DFT results

GGA-PBEsol predicts that AlAgSr2 in Fm-3m, #225 has a cell volume per atom of 29.1 Å³/atom.
MACE-MPA-0 (machine-learned potential) predicts that molybdenum mononitride (MoN) in P63/mmc, #194 has a cell volume per atom of 9.9 Å³/atom. Measurements on MoN (P63mc) find a volume of 10.01 Å³/atom (diffraction).
PET-OMat-S+D3(BJ) (machine-learned potential) gives Co2SbAsS2 in P21 (+1% uniaxial strain along [001]) a cell volume per atom of 15.2 Å³/atom.
GGA-PBEsol predicts that BaLaAgS3 in Cmcm (-1.5% uniaxial strain along [001]) has a cell volume per atom of 24.9 Å³/atom.
HSE predicts that InAg2CaS4 in I-42m, #121 has a cell volume per atom of 22.3 Å³/atom.
r²SCAN+rVV10+SOC gives ordered Mo0.75W0.25N2 in P-6m2, #187 a cell volume per atom of 9.4 Å³/atom.
CHGNet 0.3.0 (machine-learned potential) predicts that InGa3As4 in I-42m (at 6 GPa) has a cell volume per atom of 22.9 Å³/atom.
HSE06+D3 predicts that Te2As2Se in R-3m, #166 has a cell volume per atom of 26.0 Å³/atom.
PET-OMat-S (machine-learned potential) gives In2YRbF6 in R3, #146 (external pressure of 3 GPa) a cell volume per atom of 19.2 Å³/atom.
r²SCAN+D3(BJ) gives Pt2TiS2Se4 in P3m1, #156 (external pressure of 4 GPa) a cell volume per atom of 19.1 Å³/atom.
HSE gives HfLiSe2 in P-3m1, #164 a cell volume per atom of 19.6 Å³/atom.
PET-OMat-S (machine-learned potential) gives ordered Ga1.5Al0.5NP in P3m1, #156 a cell volume per atom of 16.0 Å³/atom.
r²SCAN50 predicts that gallium selenide (GaSe) in Pnnm, #58 has a cell volume per atom of 25.7 Å³/atom. As measured, GaSe (P63/mmc) has a volume of 24.13 Å³/atom (diffraction).
r²SCAN gives K2ThSnSe3S in Pm a cell volume per atom of 30.5 Å³/atom.
PBEsol+U predicts that ZnBe4Se5 in I-4m2, #119 has a cell volume per atom of 17.9 Å³/atom.
DFT-LDA predicts that ordered ZrRhAs0.25P0.75 in P-43m, #215 has a cell volume per atom of 17.2 Å³/atom.